Simulation summary

NaAg2PCl6 in R3
functional: r2SCAN+D3(BJ)
remark: doubtful
average volume per atom: 28 Å³/atom

La2CrRu3P4 in P-4m2
functional: GGA-PBEsol
average volume per atom: 16 Å³/atom

C6H16CoN10O8 in P-1, +3.6% biaxial strain in the (001) plane
functional: HSE06+D3
average volume per atom: 9 Å³/atom
experiment: unstrained C6H16CoN10O8 (P-1): volume = 8.76 Å³/atom (193 K, diffraction)

HfTa2C in Cmmm, +1% uniaxial strain along [100]
functional: r²SCAN
average volume per atom: 16 Å³/atom

Mn3NbZn8 in P3m1, at 15 GPa
functional: r²SCAN
average volume per atom: 13 Å³/atom

PH4Br in P4/nmm
functional: DFT-LDA
average volume per atom: 12 Å³/atom

CaNiBr6 in R-3
functional: PET-OMAD-S (machine-learned potential)
average volume per atom: 26 Å³/atom

BaNb2O6 in Pmma
functional: r²SCAN
average volume per atom: 14 Å³/atom
experiment: BaNb2O6 (P21/c): volume = 13.86 Å³/atom (diffraction)

KAlSiO4 in I-4, -1.5% biaxial strain in the (001) plane
functional: DFT-LDA
average volume per atom: 15 Å³/atom
experiment: unstrained KAlSiO4 (P63): volume = 14.32 Å³/atom (diffraction)

HfSn2S2Se4 in Cm
functional: PET-OMat-S+D3(BJ) (machine-learned potential)
average volume per atom: 24 Å³/atom

Ti2Sn3S5Se5 in Cm, +3% biaxial strain in the (001) plane
functional: r2SCAN+D3(BJ)
average volume per atom: 24 Å³/atom

Cs2Cd2SbBi in P4mm
functional: revTPSS
average volume per atom: 38 Å³/atom

rock-salt GaTe, -0.75% uniaxial strain along [001]
functional: DFT-LDA
average volume per atom: 24 Å³/atom
experiment: unstrained GaTe (C2/m): volume = 29.94 Å³/atom (diffraction)

GdOH in R-3m
functional: MACE-MPA-0 (machine-learned potential)
average volume per atom: 13 Å³/atom

As2S2Te in I4/mmm
functional: r²SCAN
average volume per atom: 22 Å³/atom

Pt2TiTeSe5 in Cm
functional: MACE-MPA-0 (machine-learned potential)
remark: doubtful: it relaxed to a cell whose proportions differ from the given one's by over 8%
average volume per atom: 25 Å³/atom

K3CrO4 in I-42m
functional: CHGNet 0.3.0 (machine-learned potential)
average volume per atom: 19 Å³/atom

Cd4AsSe2I in Aem2
functional: r²SCAN
average volume per atom: 31 Å³/atom

C18H12N6NiS4 in P-1, at 1 GPa
functional: r2SCAN+rVV10
average volume per atom: 12 Å³/atom
experiment: C18H12N6NiS4 (P-1) at ambient pressure: volume = 12.44 Å³/atom (100 K, diffraction)

Au4Ag2Cd3 in C2/m, -1.6% biaxial strain in the (010) plane
functional: r²SCAN
average volume per atom: 19 Å³/atom

BaCa5O6 in C2/m, -1.5% biaxial strain in the (001) plane
functional: r²SCAN
average volume per atom: 15 Å³/atom

HgTe in P6_3/mmc, at 0.5 GPa
functional: optB86b-vdW
average volume per atom: 34 Å³/atom
experiment: HgTe (F-43m) at ambient pressure: volume = 33.50 Å³/atom (diffraction)

C8H6Se2 in P21/c
functional: r2SCAN+D3(BJ)
average volume per atom: 12 Å³/atom

GaSe in F-43m
functional: r2SCAN-L
average volume per atom: 29 Å³/atom
experiment: GaSe (P63/mmc): volume = 24.24 Å³/atom (diffraction)

GeSi5 in P3m1
functional: GFN1-xTB (tight binding)
average volume per atom: 22 Å³/atom

CH4N2S in P2_1/c
functional: MACE-MPA-0+D3(BJ) (machine-learned potential)
average volume per atom: 12 Å³/atom
experiment: volume = 11.88 Å³/atom (diffraction)

ordered Ge0.4Si0.6 in Imma, -2% biaxial strain in the (010) plane
functional: MACE-MPA-0 (machine-learned potential)
average volume per atom: 21 Å³/atom

Ta3W3Mo2 in Immm, +1.2% uniaxial strain along [001]
functional: GGA-PBEsol
average volume per atom: 16 Å³/atom

ordered Ta0.25Nb0.75B in Pm-3m, -1.6% uniaxial strain along [110]
functional: GGA-PBEsol
average volume per atom: 12 Å³/atom

LaRuRhPt3 in Imma
functional: SevenNet-l3i5 (machine-learned potential)
average volume per atom: 19 Å³/atom

Si2GeC3 in Cm
functional: GGA-PBEsol
average volume per atom: 11 Å³/atom

Bi2AsSe2 in C2/m, at 6 GPa
functional: PET-OMAD-S+D3(BJ) (machine-learned potential)
average volume per atom: 23 Å³/atom